DFT results

* MgCd4Se3Te2 (space group #160): PBE+D4 (remark: doubtful: it includes the strain energy of another functional's geometry) enthalpy of formation -0.58 eV per atom
* LiMg14Ga (space group #38): PET-OMat-S (machine-learned potential) enthalpy of formation -0.03 eV per atom
* Mg2CdZnO4 (space group #8): rVV10 (remark: doubtful: it includes the strain energy of another functional's geometry) enthalpy of formation -2.10 eV per atom
* Mg3Hg3Zn2Se8 (space group Cmm2): DFT (PBEsol) enthalpy of formation -0.69 eV per atom
* Ti3Mo3C5 (space group #8): DFT (PBE) enthalpy of formation -0.60 eV per atom
* GeZnTe2 (space group #140): DFT (PBEsol) enthalpy of formation 0.12 eV per atom
* RbAu3Se2 (space group #164): DFT (PBE) enthalpy of formation -0.46 eV per atom
* TiW (space group #166): DFT (PBE) enthalpy of formation 0.25 eV per atom
* AuGaSn2O6 (space group #146): DFT (PBEsol) enthalpy of formation -1.30 eV per atom
* CsSrAl7Ge (space group #99): DFT (PBE) enthalpy of formation -0.07 eV per atom
* MgAl2H8 (space group P-3m1): r2SCAN+rVV10 (remark: doubtful: it includes the strain energy of another functional's geometry) enthalpy of formation -0.08 eV per atom [experiment: formation enthalpy = -70.6 kJ/mol (at 298.15 K)]
* TiSn2C3 (space group P3m1): MACE-MPA-0 (machine-learned potential) enthalpy of formation 0.96 eV per atom
* alpha-MoB2 (space group P6/mmm): r2SCAN meta-GGA enthalpy of formation -0.27 eV per atom [experiment: formation enthalpy = -96.2 kJ/mol (hexagonal, 298 K)]
* Hf4Cr2CN (space group #164): TPSS (remark: doubtful: it includes the strain energy of another functional's geometry) enthalpy of formation -0.47 eV per atom
* PdMoS4 (space group Imma): DFT (PBEsol) enthalpy of formation -0.35 eV per atom
* Hg4Te3Se (space group P-43m): DFT (PBE) enthalpy of formation -0.17 eV per atom
* MnAlSn (space group #129): DFT (PBE) enthalpy of formation -0.08 eV per atom
* AlB4N5 (space group #160): DFT (PBE) (remark: doubtful: it includes the strain energy of another functional's geometry) enthalpy of formation -1.03 eV per atom
* TlTiOSe (space group #25): DFT-LDA enthalpy of formation -1.45 eV per atom
* NbWO4 (space group #164): SCAN (remark: doubtful: it includes the strain energy of another functional's geometry) enthalpy of formation -2.13 eV per atom
* In5TlBi6 (space group #115): r2SCAN meta-GGA (remark: doubtful: it includes the strain energy of another functional's geometry) enthalpy of formation 0.02 eV per atom
* Hf2GeSiSe2 (space group P-4m2): r2SCAN meta-GGA enthalpy of formation -1.06 eV per atom
* Cd2Zn3Te5 (space group #160): rSCAN (remark: doubtful: it includes the strain energy of another functional's geometry) enthalpy of formation -0.53 eV per atom
* iron monoboride (space group #141): rev-vdW-DF2 enthalpy of formation -0.40 eV per atom [experiment: FeB (Pnma): formation enthalpy = -71.2 kJ/mol, or -0.369 eV/atom (powder, 298 K)]
* TiRuNi2Si8 (space group #10): DFT (PBEsol) enthalpy of formation -0.36 eV per atom
* SnSiO4 (space group P2): DFT (PBE) (remark: doubtful: it includes the strain energy of another functional's geometry) enthalpy of formation -1.98 eV per atom
* SiGe5P8 (space group Pm): r2SCAN meta-GGA (remark: doubtful: it includes the strain energy of another functional's geometry) enthalpy of formation 0.22 eV per atom
* Na2CrSiO5 (space group #59): PBE+U enthalpy of formation -2.44 eV per atom
* TlBiCr2O6 (space group #25): DFT (PBEsol) enthalpy of formation -1.54 eV per atom
* Sr2SbNbO6 (space group #123): DFT (PBEsol) (remark: doubtful: it includes the strain energy of another functional's geometry) enthalpy of formation -2.42 eV per atom
* Cd2PI (space group P3m1): DFT-LDA enthalpy of formation -0.28 eV per atom
* ZrTi9Ge6 (space group #38): DFT (PBEsol) enthalpy of formation -0.78 eV per atom